Computed values

## CaHg2As2 (P-3m1)
r²SCAN+rVV10 results
volume per atom: 24 Å³ per atom

## Li<sub>2</sub>FeO<sub>3</sub> (C2/c)
r²SCAN+U results
volume per atom: 8 Å³ per atom

## ZnBe3Se4 (P-43m)
DFT-r2SCAN results
volume per atom: 19 Å³ per atom

## Ca3Ag4Au3 (Pnma)
DFT-r2SCAN results
volume per atom: 22 Å³ per atom

## Sn<sub>7</sub>Ge<sub>3</sub> (P-1)
DFT-r2SCAN results
volume per atom: 31 Å³ per atom

## Cr<sub>2</sub>GeTe<sub>3</sub> (P2<sub>1</sub>/m)
r²SCAN+rVV10 results
volume per atom: 25 Å³ per atom

## V2SiO4 (Pmma)
r²SCAN+U results
volume per atom: 10 Å³ per atom

## CuS (P-3m1)
r²SCAN+rVV10 results
volume per atom: 17 Å³ per atom
measured: CuS (P63/mmc): volume = 17.04 Å³/atom (diffraction)

## Sc3TiW6Si8 (P21)
DFT-PBEsol results
volume per atom: 15 Å³ per atom

## Mg2WSe5 (Pnnm)
r²SCAN+rVV10 results
volume per atom: 30 Å³ per atom

## Sr<sub>2</sub>Al<sub>2</sub>O<sub>5</sub> (Pbca)
DFT-r2SCAN results
volume per atom: 14 Å³ per atom

## TaMn<sub>2</sub>C<sub>2</sub> (R-3m)
DFT-PBEsol results
volume per atom: 10 Å³ per atom

## SrW<sub>4</sub>Ge (I4/mmm)
DFT-r2SCAN results
volume per atom: 19 Å³ per atom

## Bi2SnTe5 (P-3m1)
r²SCAN+rVV10 results
volume per atom: 34 Å³ per atom

## CeScCdH<sub>7</sub> (Cm)
r²SCAN+rVV10 results
volume per atom: 10 Å³ per atom

## SnOS (Pnma)
r²SCAN+rVV10 results
volume per atom: 19 Å³ per atom

## Hf<sub>4</sub>CoPd<sub>5</sub>Sn<sub>4</sub> (P-42m)
DFT-r2SCAN results
volume per atom: 19 Å³ per atom

## Co<sub>2</sub>InAlO<sub>6</sub> (P2<sub>1</sub>/c)
r²SCAN+U results
volume per atom: 9 Å³ per atom

## AlNbIrTe<sub>5</sub> (P-1)
r²SCAN+rVV10 results
volume per atom: 27 Å³ per atom

## LiAl<sub>2</sub>Cr<sub>3</sub>O<sub>6</sub>(CO<sub>3</sub>)<sub>2</sub> (R-3)
DFT-r2SCAN results
volume per atom: 9 Å³ per atom

## Mg2Pd3Ti2O12 (P-1)
r²SCANh results
volume per atom: 11 Å³ per atom

## SrCoMoN<sub>3</sub> (P-1)
DFT-r2SCAN results
volume per atom: 14 Å³ per atom

## Ca<sub>4</sub>Ga<sub>5</sub>As (P2<sub>1</sub>/m)
DFT-r2SCAN results
volume per atom: 23 Å³ per atom

## Co<sub>4</sub>Ni<sub>3</sub>B<sub>3</sub> (P6<sub>3</sub>mc)
DFT-r2SCAN results
volume per atom: 9 Å³ per atom